When tetragonal WSi2 (I4/mmm) (-1% biaxial strain in the (001) plane) is calculated with r²SCAN, the calculated band gap E$_{g}$ is 0.00 eV. Experimentally, WSi2 (hexagonal, P6222) has a band gap of 0.4 eV (film, resistivity vs temperature).
When cubic ZrSiO$_{4}$ (F-43m) is calculated with PBE (remark: doubtful), the a is 8.293 Å and the mean distance between the zirconium site and the 4 closest atoms is 1.947 Å.
When rhombohedral In$_{3}$Ga$_{3}$WO$_{12}$ (R3) (+2% biaxial strain in (0001), no Poisson relaxation) is calculated with PBE, the calculated minimum direct band gap is 1.839 eV.
We ran SevenNet-0 (machine-learned potential) on monoclinic Mg$_{2}$GeSiO$_{6}$ (Cc) and found that its lowest optical-branch frequency at the BZ center (negative for an imaginary mode) is 91.99 1/cm.
When anatase TiO$_{2}$ (I4$_{1}$/amd) is calculated with LDA, the atomic volume is 11.0 A^3/atom. Experimentally, TiO2 (I41/amd) has a volume of 11.36 Å³/atom (diffraction).
When GeSi4C4Sn (P3m1) (+1.6% biaxial strain in the (11-20) plane, other dimensions held) is calculated with PBE, the density of states within about 0.2 eV of the Fermi energy is 0.144 states/eV per atom, the strain energy per atom is 7.519 meV/atom and the ⟨σ$_{∥}$⟩ (tension positive) is 5.618 GPa.
When TaSnPt2S8 (P2/m) (on the lattice of TaSnPt2Se8) is calculated with rev-vdW-DF2, the density of states within about 0.4 eV of the Fermi energy is 0.485 states/eV per atom.
When hexagonal TaSnS$_{2}$ (P6$_{3}$/mmc) is calculated with PET-OMat-S (machine-learned potential), the atomic volume is 21.5 A^3/atom. As measured, it has a volume of 20.49 Å³/atom (diffraction).
We ran PET-MAD-S 1.6 (machine-learned potential) on trigonal Rb$_{4}$GaVF$_{12}$ (P-3m1) (-3% strain applied along the [0001] axis) and found that its atomic volume is 16.1 A^3/atom.
We ran PET-OMat-S+D3(BJ) (machine-learned potential) on LiAgSe (P21) (+1% biaxial strain in the (001) plane) and found that its atomic volume is 17.9 A^3/atom.
When rhombohedral Ba$_{2}$BiTaO$_{6}$ (R-3) (-3% biaxial strain in (0001), no Poisson relaxation) is calculated with PBEsol, the m$_{e}$* is 0.49 m₀.
When Li2PdO2 (Immm) (-2.25% uniaxial strain along [010]) is calculated with r2SCAN+rVV10, the calculated minimum direct band gap is 2.116 eV.
We ran SevenNet-0 (machine-learned potential) on rhombohedral In$_{6}$P$_{5}$As (R3) and found that its K$_{0}$ is 55 GPa.
We ran HSE06 on a 2D sheet of MgCaCl$_{4}$ and found that its CBM depth below vacuum is 2.29 eV.
When tetragonal HfTiS$_{4}$ (P-4m2) is calculated with PBEsol, the a is 4.252 Å, the c-axis lattice parameter is 6.179 Å, the density is 5.271 g/cc and the mean nearest-neighbour distance is 2.458 Å.
When W3Nb3PtAg (Pmmm) is calculated with r2SCAN+SOC, the density of states within about 0.2 eV of the Fermi energy is 0.908 states/eV per atom.
When trigonal TaSi$_{3}$C$_{4}$ (P3m1) is calculated with PBE, the ΔH$_{f}$ is -0.13 eV per atom.
We ran PBE+D4 on rhombohedral Al$_{2}$PAs (R3m) (+1.5% strain applied along the [11-20] axis) and found that its strain energy per atom is 1.748 meV/atom and its uniaxial stress σ (positive in tension) is 1.728 GPa.
When tetragonal Cs$_{2}$ZnSnI$_{6}$ (P4/m) is calculated with PBEsol, the reciprocal of the direction-averaged inverse hole effective mass is 0.252 m₀.
When NbTaN2 (P-6m2) is calculated with r²SCAN, the density is 11.56 g/cc, the mean nearest-neighbour distance is 2.227 Å, the a is 2.947 Å, the c-axis lattice parameter is 5.767 Å and the mean distance between the tantalum site and the 6 closest atoms is 2.224 Å.
We ran PET-OMat-S (machine-learned potential) on tetragonal Li$_{3}$PS$_{4}$ (I-42m) (-2% strain applied along the [110] axis) (remark: without LO-TO splitting) and found that its highest Γ-point phonon frequency is 522 1/cm.
We ran PBE on hexagonal In$_{3}$La$_{3}$TlGa$_{2}$ (P-6) and found that its ΔH$_{f}$ is -0.51 eV per atom.
When trigonal GeSi$_{3}$C$_{3}$Sn (P3m1) is calculated with LAK, the density of states within about 0.4 eV of the Fermi energy is 0.114 states/eV per atom.
We ran PBEsol on rock-salt NaI (+2.4% biaxial strain in (110), no Poisson relaxation) and found that its lowest optical-branch frequency at the BZ center (negative for an imaginary mode) is 95.74 1/cm, its average electronic part of the relative permittivity is 3.402 and its orientationally averaged refractive index in the long-wavelength limit is 1.844. When unstrained NaI (Fm-3m) is measured, the refractive index is 1.85 (emission peak 415 nm). When unstrained NaI (NaCl structure, Fm-3m) is measured, the electronic permittivity is 2.91 (square of refractive index).